Calculated properties

r2SCAN predicts that Ni₃Cu₃Sn₂ [Pmm2, #25] (+3% biaxial strain in the (100) plane) has a density of states within about 0.2 eV of the Fermi level of 0.514 states/eV per atom, an energy relative to the unstrained cell of 14.96 meV/atom and a mean in-plane stress, positive in tension of 5.827 GPa.
PET-OMat-S (machine-learned potential) predicts that Li6Hf2O7 [C2/c] (+1.5% biaxial strain in the (001) plane) has an energy relative to the unstrained cell of 3.754 meV/atom and a mean in-plane stress, positive in tension of 3.785 GPa.
GFN1-xTB (tight binding) predicts that c-BN (-3% uniaxial strain along [111]) has a lowest optical phonon at the zone centre (negative if imaginary) of 1011 cm⁻¹.
HSE06@PBE gives cubic perovskite LaGaO₃ (at 2 GPa) a theoretical smallest direct gap of 5.338 eV. As measured, LaGaO3 (Pnma) at ambient pressure has a band gap of 4.4 eV.
PBEsol predicts that PtSn3P2 [P1] has a density of states within about 0.4 eV of the Fermi level of 0.181 states/eV per atom.
PET-OMat-S (machine-learned potential) predicts that RuNi₂Ge₆ [P-3m1, #164] has an energy of formation of -0.14 eV/atom.
GFN1-xTB (tight binding) predicts that an isolated sheet of TiSe₂ (remark: without LO-TO splitting) has a top optical phonon of 243 cm-1.
r2SCAN gives an isolated sheet of Sc₆SSe₄Te₄ (remark: doubtful) a mean electron mass of 0.59 m_e.
SevenNet-l3i5 (machine-learned potential) gives 51R-SiC a volume of 10.5 Å³/atom. Experiment gives it a volume of 10.34 Å³/atom (51-layer polytype, diffraction).
MACE-MPA-0 (machine-learned potential) predicts that Ta5P6 [P63/mcm] has a volume of 16.2 Å³/atom.
r2SCAN gives Na2SrSnS4 [I-42m] an energy of formation of -1.35 eV/atom.
MACE-MPA-0 (machine-learned potential) gives VMnP [P4/nmm, #129] (+2% biaxial strain in the (110) plane) a volume of 12.2 Å³/atom.
PBEsol+D3(BJ) gives MgCdTe₂ [P3m1, #156] (at 8 GPa) a mean electronic relative permittivity of 7.000 and a long-wavelength refractive index (mean over directions) of 2.646.
PET-OMat-S (machine-learned potential) gives CoMoS2Se2 [Cm] (remark: doubtful: it includes the strain energy of another functional's geometry) an energy of formation of -0.40 eV/atom.
PET-OMAD-S (machine-learned potential) predicts that Pb6SSe2Te3 [C2] has a lowest optical phonon at the zone centre (negative if imaginary) of 10.51 cm⁻¹.
r2SCAN predicts that HfTiGe₂Si₂ [C2, #5] (+0.8% uniaxial strain along [001]) has a longest distance from Ti to its first shell of neighbours of 3.350 Å and a mean transverse strain of -0.148 %.
PBEsol predicts that YScInN₃ [P3m1, #156] (-1.6% biaxial strain in the (10-10) plane) has a lowest optical phonon at the zone centre (negative if imaginary) of 107.2 cm⁻¹, a mean electronic relative permittivity of 9.336 and a long-wavelength refractive index (mean over directions) of 3.055.
r2SCAN predicts that Pb₂BiTaO₆ [Fm-3m, #225] has a theoretical smallest direct gap of 1.176 eV.
r2SCAN gives LaBaAlTiO₆ [F-43m, #216] (on the lattice of LaPbAlTiO6) (remark: doubtful) a hole mass (harmonic mean over directions) of 1.076 m_e.
PBE gives MgCdGa4O8 [F-43m] (-2% biaxial strain in the (001) plane) an energy relative to the unstrained cell of 5.006 meV/atom and a mean in-plane stress, positive in tension of -3.452 GPa.
PBEsol predicts that NaCl-type SnSe (remark: doubtful) has an elastic Debye temperature of 254.6 K. In the lab, SnSe (orthorhombic distorted rock salt, Pnma) shows a Debye temperature of 188 K (300 K).
HSE06@PBE gives zincblende BP (-2% uniaxial strain along [110]) a theoretical smallest direct gap of 3.963 eV. Experiment gives BP (F-43m) a smallest direct gap of 4.25 eV (film, photo- and electroreflectance).
PBE predicts that Li2PdIn [F-43m] (+1.5% uniaxial strain along [111]) has a density of states within about 0.2 eV of the Fermi level of 0.370 states/eV per atom and a mean Fermi velocity of 8.858 10⁵ m/s.
r²SCAN+rVV10 predicts that MnBr₂ [C2/m, #12] has a shortest distance from Br to its first shell of neighbours of 2.679 Å and a longest distance from Br to its first shell of neighbours of 2.686 Å.